First-principles data

tetragonal Na₃PS₄ | GGA-PBE | calculated least direct gap 2.25 eV [observed: band gap 4.05 eV (powder, UV-vis diffuse reflectance)]
Y₄MgO₄S₃ [No. 166] | HSE | calculated least direct gap 4.36 eV
LaSeS [Immm] | HSE | calculated least direct gap 2.31 eV
ThSnF₆ [No. 3] | r²SCAN | calculated least direct gap 5.06 eV
Ca₂ThI₆ [No. 11] | HSE | calculated least direct gap 0.83 eV
NaTiBr₄ [No. 14] | r2SCAN+rVV10 | calculated least direct gap 0.74 eV
LiGeP [No. 186] | r2SCAN+rVV10 | calculated least direct gap 1.75 eV
RbBa2Ta3O10 [P4/mmm] | HSE | calculated least direct gap 3.79 eV
MgTa2S4 [Pmma] | HSE | calculated least direct gap 1.32 eV
CaCrO₃ [No. 62] | HSE | calculated least direct gap 2.20 eV | density 4.48 g/cm³ | energy above competing phases 64 meV/atom
BaSr(CO₃)₂ [No. 160] | HSE | calculated least direct gap 6.36 eV
Tl4PbO3 [P3m1] | r²SCAN | calculated least direct gap 0.68 eV
RbNi3O6 [Cmcm] | HSE | calculated least direct gap 2.30 eV
PdSe₂I₂Br₄ [No. 2] | HSE | calculated least direct gap 2.00 eV
AgGaAl₂O₅ [No. 156] | HSE | calculated least direct gap 4.41 eV | density 5.55 g/cm³ | energy above competing phases 55 meV/atom
NaAgP₂S₆ [No. 1] | HSE | calculated least direct gap 3.40 eV